RuNiCu (space group Imm2) was studied in MACE-MPA-0 (machine-learned potential), where its volume equals 12 Å³/atom.

Within r²SCAN0, stannite silver zinc tin sulfide is found to have a volume of 23 Å³/atom.

Within GGA-PBEsol, CdHgZn₂Se₄ (space group Pm) is found to have a volume of 25 Å³/atom.

Hf₁₀Zn₄AlGa (space group Cmmm) was studied in r²SCAN, where its volume equals 19 Å³/atom.

Nb₂Fe (space group I4/mcm) was studied in MEAM (force field), where its volume equals 16 Å³/atom.

Within HSE, La₂YIn₃S₆ (space group C2/m) is found to have a volume of 28 Å³/atom.

Y₄ZnC₂Bi (space group P-6m2) was studied in r²SCAN, where its volume equals 22 Å³/atom.

Within SevenNet-l3i5 (machine-learned potential), corundum-type indium oxide (space group R-3c) is found to have a volume of 13 Å³/atom. In the lab, it shows a volume of 12.61 Å³/atom (diffraction).

Within r²SCAN, Ca₃Ag₃AsSb₂ (space group P-62m) is found to have a volume of 24 Å³/atom.

Rb₂ReBr₆ (space group Fm-3m) was studied in r²SCAN (remark: not the ground state), where its volume equals 33 Å³/atom.

Within r²SCAN, ZrMoGe (space group Pnma) is found to have a volume of 17 Å³/atom.

Within r²SCAN+rVV10, V₂Al₃ (space group P4₁32) is found to have a volume of 15 Å³/atom.